formula; space group; case; theory; remark; result; lab value
Bi3SbTe6; Pm; nanosheet, 1L; DFT (LDA); -; IP 5.4 eV; -
Mg3Al2Si3N8; Pm; -; DFT (LDA); doubtful; mh* (harmonic average over directions) 1.343 m₀; -
tetragonal AgInSe2; -; -; DFT-r2SCAN; -; "cell parameter a 6.148 Å; unit-cell edge length c 11.88 Å; ρ 5.630 g/cm3; average nearest-neighbor distance 2.621 Å; minimum interatomic distance 2.610 Å"; a = 6.104, c = 11.714 Å (powder, X-ray diffraction), density 5.8 g/cm³ (chalcopyrite)
In4AlP4Sb (010); Cm; d_slab = 6.3 Å; DFT-PBE; -; γ_surf 0.6 J/m2; -
CdMgZn2Se4; P-42m; -; DFT-PBE; -; average volume per atom 26 A^3/atom; -
Si7C; Amm2; Al substituting for Si (site 5 of 5), 1 in 28; DFT (LDA); -; mean density of states in a window of roughly ±0.4 eV centred on EF 0.135 states/eV per atom; -
Fe3Ni3Au2; P2/m; -; PET-OMat-S (machine-learned potential); doubtful: the cell and its end members may not have kept one structure; energy of mixing ΔE_mix (reference states: Fe3Ni5 and Fe3Au5, both in space group P2/m) 56.59 meV atom⁻¹; -
PdTaNbS6; Cm; nanosheet, 1L; r²SCAN+rVV10; -; WF 5.6 eV; -
β-Ag2Te (010); -; d_slab = 4.5 Å; DFT-PBE; -; CBM depth below vacuum 3.9 eV; -
NbWMo2S8; Pmm2; neutral S-on-Mo antisite defect (SMo) (site 1 of 2), 24-atom simulation cell; revTPSS; -; mean density of states in a window of roughly ±0.4 eV centred on EF 0.375 states/eV per atom; -
BiSbSeTe2; -; neutral Te vacancy defect (VTe) (next to 2 Bi and 1 Sb) in a sheet, 20-atom simulation cell; DFT-PBE; doubtful; CBM depth below vacuum 4.2 eV; -
Pd2AuAg; P2/m; -; DFT-PBEsol; -; mean density of states in a window of roughly ±0.4 eV centred on EF 0.567 states/eV per atom; -
TiN; -; Zr incorporated on the Ti sublattice (ZrTi), doped with 6.25% zirconium; DFT-PBEsol; -; "cell parameter a 4.233 Å; mean dopant–neighbour distance over the 6 closest atoms 2.173 Å; volumetric strain based on volume per atom 1.893 %"; -
beta-SiC; -; -; DFT-PBE; -; average volume per atom 10 A^3/atom; volume 10.35 Å³/atom (diffraction)
rock-salt LiBr; -; neutral Br vacancy defect (VBr), 54-atom simulation cell; HSE06@PBE; -; "calculated largest Eg near the Fermi energy 3.756 eV; calculated E_LUMO − E_HOMO 1.065 eV; cell spin magnetic moment 1 μ_B; largest single-site spin moment (m_max) 0.012 μ_B"; undoped LiBr (Fm-3m): band gap 7.6 eV
TaNbCN; Imm2; -; DFT-PBE; -; average volume per atom 11 A^3/atom; -
Mg2HgZnO4; P4/mmm; neutral O vacancy (next to 2 Hg and 4 Mg), 32-atom cell; DFT-PBEsol; -; mean density of states in a window of roughly ±0.4 eV centred on EF 0.011 states/eV per atom; -
Ti4CN; Cmmm; neutral C vacancy defect (VC), 24-atom simulation cell; DFT (LDA); -; "average nearest-neighbor outward relaxation at the defect site 0.002 Å; greatest distance moved by any host atom 0.029 Å"; -
NaNCO; R3m; Hg substituting for Na, 1 in 8; DFT-HSE06; doubtful; calculated largest Eg near the Fermi energy 2.236 eV; -
GaSe; P-6m2; nanosheet, thickness of 4 layers; PBEsol+D3(BJ); -; IP 5.2 eV; GaSe (P-6m2): ionisation energy 5.4 eV (ultraviolet photoemission in ultrahigh vacuum)
SnGe2SiO8; P2; neutral O vacancy defect (VO) (site 4 of 4), 24-atom cell, μi = μi(pure element); DFT-PBEsol; -; defect formation energy 4.0 eV; -
Al8P3As5; Cm; S incorporated on the As sublattice (SAs) (site 3 of 5), sublattice concentration 1/10; DFT-PBEsol; doubtful; "cell spin magnetic moment 0.000 μ_B; largest single-site spin moment (m_max) 0.000 μ_B"; -
tetragonal TlInTe2; I4/mcm; neutral In-on-Tl antisite defect (InTl), 32-atom cell, μi = μi(pure element); DFT-PBEsol; -; defect formation energy 0.3 eV; -
NaAlSi (100); P4/nmm; d_slab = 8.1 Å; DFT-r2SCAN; -; IP 3.4 eV; -
α-AgF2; Pbca; nanosheet, thickness of 2 layers; DFT (LDA); -; WF 7.3 eV; -
TlGa3Ge4Te4; Cm; nanosheet, 1L; PBE0+D3(BJ); doubtful; CBM depth below vacuum 3.8 eV; -
AlInGa2S6; R3; -; HSEsol; doubtful: it includes the strain energy of another functional's geometry; energy of mixing ΔE_mix (reference states: InGaS3 and AlGaS3, both in space group R3c) 1.716 meV atom⁻¹; -
TiAl3-type VPt3 (100); -; d_slab = 7.7 Å; DFT-PBEsol; -; "mean density of states in a window of roughly ±0.2 eV centred on EF 1.128 states/eV per atom; spin polarization near the Fermi level 17.70 %; largest single-site spin moment (m_max) 1.036 μ_B"; -
Nb3Te4; P63/m; (0001) surface, 9.1 Å film; DFT-PBE; -; γ_surf 0.8 J/m2; -
NbSSe; P-6m2; neutral S-on-Se antisite, 24-atom cell, from the pure elements; rev-vdW-DF2; doubtful: it includes the strain energy of another functional's geometry; defect formation energy -0.7 eV; -
CrOCl; -; nanosheet; DFT-PBEsol; -; total magnetic moment per atom 1.0 μB/atom; -
TaNb3N4; P-6m2; O substituting for N (next to 6 Nb), 6.25% O; DFT-PBEsol; -; "cell parameter a 2.952 Å; unit-cell edge length c 11.09 Å; mean dopant–neighbour distance over the 6 closest atoms 2.225 Å; volumetric strain based on volume per atom 0.238 %"; -